Within PBE+D3(BJ), 1T-HfSe₂ (+3% equibiaxial strain in (0001), other strain components zero) is found to have a mean nearest-neighbor separation of 2.691 Å, a minimum first-shell coordination distance d_min of Hf of 2.691 Å and a largest Hf–ligand distance in the first coordination shell of 2.691 Å.
AlIn₃P₂As₂ (space group Amm2, No. 38) (Amm2 atomic arrangement with 42% mixed pairs) was studied in GGA-PBEsol, where its atomic volume equals 25.4 A^3/atom.
AlIn₃As₄ (space group Pm, No. 6) was studied in GGA-PBEsol (remark: doubtful: it includes the strain energy of another functional's geometry), where its energy relative to the Cm ordering with 42% unlike pairs equals 4.377 meV atom⁻¹.
Sn₄Au₃InCu₄ (space group P4mm, No. 99) was studied in GGA-PBE, where its density of states within about 0.4 eV of the Fermi energy equals 0.331 states/eV per atom.
Within MACE-MPA-0 (machine-learned potential), AgAuMg₆ (space group P4/mmm, No. 123) (P4/mmm atomic arrangement with 67% mixed pairs) is found to have an atomic volume of 19.7 A^3/atom.
Within rev-vdW-DF2, TiSiTe₂ (space group Pmm2, No. 25) (P = 1.5 GPa) is found to have a lattice constant a of 3.705 Å, a unit cell dimension b of 3.740 Å, a lattice parameter c of 6.927 Å, a crystal density of 5.729 g cm⁻³, a mean nearest-neighbor separation of 2.700 Å and a minimum first-shell coordination distance d_min of Te of 2.692 Å.
sarcopside-type Ni₃P₂O₈ (P = 6 GPa) was studied in LDA+U, where its largest on-site spin moment equals 1.722 Bohr magnetons.
Within PET-OMat-S+D3(BJ) (machine-learned potential), Rb₃CsH₄ (space group Pm3̄m, No. 221) (+1.5% [110] uniaxial strain) is found to have a strain energy of 0.341 meV atom⁻¹ and a longitudinal stress in uniaxial tension (+) or compression (−) of 0.268 GPa.
In the lab, KTa0.5Nb0.5O3 (alloy) shows a band gap of 3.6 eV. K2TaNbO6 (space group P4mm) was studied in GW (G₀W₀@PBEsol), where its calculated bandgap energy equals 2.78 eV.
Within r²SCAN, Ti₂ScKO₆ (space group P4/mmm, No. 123) is found to have a harmonic mean of the directional hole effective masses of 1.162 mₑ.
Experiment gives SrO (Fm-3m) a bulk modulus of 91 GPa. rock-salt SrO was studied in rigid-ion Morse (force field), where its bulk modulus equals 76 GPa.
Ge₂Bi₂S₅ (space group Cm, No. 8) was studied in r²SCAN, where its mean radius of the first coordination shell around the sulfur site equals 2.832 Å.
As measured, unstrained InP (F-43m) has a volume of 25.27 Å³/atom (diffraction). Within PET-MAD-S 1.6 (machine-learned potential), WZ InP (+2% [0001] uniaxial strain) is found to have an atomic volume of 26.0 A^3/atom.
Within GGA-PBEsol, In2AlAsSb2 (space group P3m1) is found to have an atomic volume of 30.6 A^3/atom.
W3NbS5Se3 (space group P3m1) was studied in r2SCAN+D3(BJ), where its crystal density equals 7.510 g cm⁻³, its mean nearest-neighbor separation equals 2.453 Å, its lattice constant a equals 3.254 Å, its lattice parameter c equals 25.11 Å and its mean distance between the niobium site and the 6 closest atoms equals 2.503 Å.
Sn₂RbCsBr₆ (space group P4/mmm, No. 123) (+3% equibiaxial strain in (100), other strain components zero) was studied in r²SCAN, where its average in-plane stress (tensile positive) equals 1.417 GPa.